With HSE06, we obtain for rhombohedral gallium fluoride a calculated minimum vertical gap between the valence and conduction bands of 7.45 eV. As measured, it has a band gap of 9.6 eV (rhombohedral). Calculations on orthorhombic CuNb₃O₈ (Cmcm) with HSE06 yield a calculated minimum vertical gap between the valence and conduction bands of 2.62 eV and a calculated Eg (with SOC) of 2.06 eV. Experimentally, CuNb3O8 (P21/c) has a smallest direct gap of 1.45 eV (powder, optical absorption edge) and a band gap of 1.3 eV (300 K). Calculations on NiCrO4 (Cmcm) with r²SCAN+U yield a calculated minimum vertical gap between the valence and conduction bands of 2.22 eV. Calculations on trigonal Li₂CaO₂ (P3̄m1) with HSE06 yield a calculated minimum vertical gap between the valence and conduction bands of 6.64 eV. Calculations on anatase titanium dioxide with HSE06 yield a calculated minimum vertical gap between the valence and conduction bands of 3.99 eV. In the lab, TiO2 (I41/amd) shows a smallest direct gap of 3.5 eV (anatase). Calculations on hexagonal MoO₃ (molybdenum trioxide) (P6₃) with r²SCAN+U yield a calculated minimum vertical gap between the valence and conduction bands of 2.53 eV. Measurements on MoO3 (orthorhombic alpha-MoO3, Pnma) find a smallest direct gap of 3.2 eV (nanostructure, diffuse reflectance spectroscopy). With HSE06, we obtain for Li2ZnSiTeSe3 (Pmn21) a calculated minimum vertical gap between the valence and conduction bands of 2.31 eV and a calculated Eg (with SOC) of 2.24 eV. Calculations on SrLaPrCo2ThO8 (Cm) with HSE06 (remark: 4f levels left out) yield a calculated minimum vertical gap between the valence and conduction bands of 3.50 eV.